First-principles data

Li3Rh3Pd2In2 (space group R-3m) by r²SCAN -> mean atomic volume 14.6 Å3/atom
Sr6Mn2TiGe3O18 (space group P3m1) by r²SCAN -> mean atomic volume 11.1 Å3/atom
IrSi3As3 (space group Cm) by HSE06 -> mean atomic volume 18.3 Å3/atom
WO2F2 (space group P-1) by r2SCAN+rVV10 -> mean atomic volume 13.5 Å3/atom
inverse spinel Al2MgO4 (space group P4122) by r2SCAN+U -> mean atomic volume 9.3 Å3/atom; vs experimental value: Al2MgO4 (Fd-3m): volume = 9.45 Å³/atom (diffraction)
Cu4YP2 (space group R-3m) by r²SCAN -> mean atomic volume 14.3 Å3/atom
BiK3O (space group C2/m) by r2SCAN+rVV10 -> mean atomic volume 34.7 Å3/atom
BiSb7Te12 (space group C2/m) by r2SCAN+rVV10 -> mean atomic volume 33.1 Å3/atom